Computed values

Experiment gives Fe2B2O5 (P-1) a = 3.231, b = 6.157, c = 9.355 Å (single crystal, single-crystal diffraction, on the paper's own axes).
Q: What does r2SCAN+D4 give for iron pyroborate (space group P-1, No. 2)?
A: The cell length a is 3.229 Å, the length of lattice vector b is 6.121 Å, the unit-cell parameter c is 9.297 Å, the lattice angle α is 104.10 degrees, the β angle is 90.10 degrees and the interaxial angle gamma is 91.68 degrees.

Experiment gives Fe4N (Pm-3m) a saturation moment per atom of 1.78 μB (cubic, low temperature).
Q: What does r²SCAN give for gamma′-tetrairon nitride (space group Pm-3m, No. 221)?
A: The magnetic moment is 2.2 μ_B/atom.

Experimentally, Bi3O4Cl (C2/c) has an optical gap of 2.79 eV (powder, indirect).
Q: What does HSE06, corrected for spin-orbit coupling give for Bi3O4Cl (space group C2/c, No. 15)?
A: The theoretical electronic band gap is 3.4 eV.

Task: estimate the r²SCAN result for ErPO4 (space group I41/amd) (remark: the highest polar mode's).
Answer: long-wavelength transverse optical (TO) phonon frequency 1064 cm-1

Task: estimate the BEEF-vdW result for Ba2In2Se5 (space group Pbca, No. 61).
Answer: ΔH_f -1.3 eV atom⁻¹

In the lab, Na2SO3 (P-3) shows a formation enthalpy of -263.1 kcal/mol (298 K).
Q: What does PBE+D3 give for sodium sulphite (space group P-3, No. 147)?
A: The ΔH_f is -1.8 eV atom⁻¹.

Measurements on Cs3As (P63cm) find a = 10.783, c = 11.147 Å (single crystal, 293 K, single-crystal X-ray diffraction).
Q: What does RPBE give for Cs3As (space group P63cm)?
A: The cell length a is 11.494 Å and the unit-cell parameter c is 11.746 Å.

Q: What does LAK give for barium zinc fluoride (space group Cmc21, No. 36)?
A: The shear modulus (isotropic average) is 28.2 GPa, the isotropic Young's modulus is 73.8 GPa, the effective isotropic Poisson ratio is 0.310, the elastic constant C11 is 137 GPa, the elastic constant C12 is 44.8 GPa and the elastic constant C13 is 68.8 GPa.

Q: What does revPBE+D3 give for Ca4GdO(BO3)3 (space group Cm)?
A: The compression modulus is 100 GPa.

Experimentally, TiMn2 (P63/mmc) has a = 4.831, c = 7.939 Å (MgZn2 type, X-ray diffraction).
Q: What does vdW-DF-cx give for C14 TiMn2?
A: The cell length a is 4.677 Å and the unit-cell parameter c is 7.736 Å.

As measured, LaRu2 (Fd-3m) has a = 7.763 Å (diffraction).
Q: What does r2SCAN0 give for C15 LaRu2 (space group Fd-3m)?
A: The cell length a is 7.735 Å.

Task: estimate the PBE result for bixbyite In2O3 (space group Ia-3).
Answer: elastic constant C33 221 GPa, elastic constant C44 56.0 GPa and elastic constant C66 56.0 GPa

In the lab, Ca2MgSi2O7 (P-421m) shows a = 7.843, c = 5.01 Å (akermanite (melilite type)).
Task: estimate the HSEsol result for åkermanite (dicalcium magnesium disilicate).
Answer: cell length a 7.775 Å and unit-cell parameter c 4.952 Å

In the lab, Dy4GaSbS9 (Aea2) shows a band gap of 2.58 eV (orthorhombic).
Q: What does AM05 give for Dy4GaSbS9 (space group Aea2, No. 41) (remark: 4f levels left out)?
A: The theoretical electronic band gap is 2.1 eV.

In the lab, PdH (Fm-3m) shows a volume of 8.12 Å³/atom (diffraction).
Q: What does rVV10 give for PdH (space group Fm-3m)?
A: The atomic volume is 9 Å³/atom.

Q: What does RPBE give for KEuPSe4 (space group P21/m)?
A: The m_spin(Eu) is 6.83 μ_B.